Simulation summary

crystal & symmetry & case & theory & remark & calculated band gap [eV] & experiment \\
\hline
ZrS$_{2}$ & - & free-standing 2D crystal, uniaxial Δa/a$_{0}$ = -0.75%, with a the shortest lattice vector & GFN1-xTB (tight binding) & - & 1.08 & - \\
Pd2Ni3 & C2/m & spins ferromagnetic & PW91 & - & 0.00 & - \\
TaTe$_{4}$ & P4/mcc, No. 124 & biaxial ε$_{∥}$ = -1.2%, (001) plane & DFT (PBE) & - & 0.00 & unstrained TaTe4 (P4/mcc): band gap = 0 eV (metallic, no gap) \\
Li2SiO3 & Cmc21 & - & GW (G0W0 from PBE) & - & 8.14 & - \\
Mg2Sb & Fm-3m & - & r2SCAN meta-GGA & - & 0.00 & - \\
Mg$_{2}$ZnO$_{3}$ & P$\bar{3}$m1, No. 164 & (0001) plane strained biaxially by +2.4%, remaining dimensions unchanged & r2SCAN+D4 & - & 3.55 & - \\
VSe$_{2}$ & - & free-standing 2D crystal, uniaxial Δa/a$_{0}$ = +1%, with a the shortest lattice vector & optB88-vdW & not the ground state & 0.00 & - \\
AuPdSn2 & P-3m1 & - & r2SCAN+SOC & - & 0.00 & - \\
HfCSi$_{4}$N$_{8}$ & Pm, No. 6 & - & DFT (PBEsol) & - & 1.68 & - \\
Li2Fe3TeO8 & P63mc & at 4.5 GPa & DFT (PBEsol) & - & 0.00 & - \\
LiS$_{2}$O$_{2}$Cl & Imm2, No. 44 & - & HSE06@PBE & - & 3.27 & - \\
SbBP$_{2}$ & P3m1, No. 156 & - & r2SCAN+D3(BJ) & - & 0.00 & - \\
WS$_{3}$ & P4/ncc, No. 130 & pressure: 1.5 GPa & DFT-LDA & - & 0.64 & - \\
FeSi-type RuSi & - & - & HSE06@PBE & doubtful: the step to a band edge, which was taken from another method's bands, may not hold here & 0.42 & band gap = 0.31 eV (activated resistivity) \\
TaNbMo$_{2}$ & Pmmm, No. 47 & sheared by +4.5% between the [010] and [001] axes & LAK & - & 0.00 & - \\
CdHgSe$_{2}$ & P3m1, No. 156 & - & HSE06+D3(BJ) & - & 0.64 & - \\